Computed values

InTeCl [P6<sub>3</sub>mc] | PET-MAD-S 1.6+D3(BJ) (machine-learned potential) | atomic volume: 30 Å³/atom
LuLaRu<sub>6</sub>Si<sub>4</sub> [P6/mmm], at 4.5 GPa | DFT-PBE | atomic volume: 16 Å³/atom
AlF<sub>3</sub> [Pm-3m] | SCAN | atomic volume: 12 Å³/atom; vs experiment: AlF3 (R-3c): volume 10.92 Å³/atom (diffraction)
SnPb<sub>5</sub>C<sub>4</sub>Ge<sub>2</sub> [P3m1] | DFT-PBEsol | atomic volume: 21 Å³/atom